{"formula": "FeCo₃", "sg": "Pm3̄m", "xc": "DFT (PBE)", "remark": "not the ground state; doubtful", "atomic volume [Å³/atom]": 11.2}
{"formula": "R-Nb2O5", "sg": "C2/m", "case": "+2% biaxial strain in the (001) plane", "experiment": "unstrained Nb2O5 (C2/m): volume 14.64 Å³/atom (diffraction)", "xc": "SevenNet-0 (machine-learned potential)", "atomic volume [Å³/atom]": 15.1}
{"formula": "HfGeO₄", "sg": "Cmmm", "xc": "DFT-LDA", "remark": "without LO-TO splitting", "top zone-centre optical mode [cm⁻¹]": 821}
{"formula": "Na2Si2O5", "sg": "Ccc2", "case": "-0.5% biaxial strain in the (001) plane", "xc": "r2SCAN meta-GGA", "calculated direct gap Eg,dir [eV]": 5.192}
{"formula": "MgBa₂Cl₆", "sg": "P3̄m1", "xc": "PET-MAD-S 1.6 (machine-learned potential)", "elastic stiffness constant C11 [GPa]": 34.34, "elastic stiffness constant C12 [GPa]": 37.42, "elastic stiffness constant C13 [GPa]": 27.60, "elastic stiffness constant C33 [GPa]": 44.17, "elastic stiffness constant C44 [GPa]": 16.63}
{"formula": "AlPtW₆", "sg": "Pm3̄", "xc": "EAM (force field)", "atomic volume [Å³/atom]": 16.7}
{"formula": "PdK₂C₂", "sg": "P3̄m1", "experiment": "a = 5.106 Å (298 K, neutron powder diffraction)", "xc": "DFT-LDA", "length of lattice vector a [Å]": 4.959, "cell length c [Å]": 5.187, "ρ [g cm⁻³]": 3.136, "mean nearest-neighbour (NN) spacing [Å]": 2.061}
{"formula": "AlMn₃C", "sg": "Pm3̄m", "case": "spins ferromagnetic", "xc": "DFT (PBEsol)", "remark": "doubtful: it includes the strain energy of another functional's geometry", "formation energy per atom [eV/atom]": -0.21}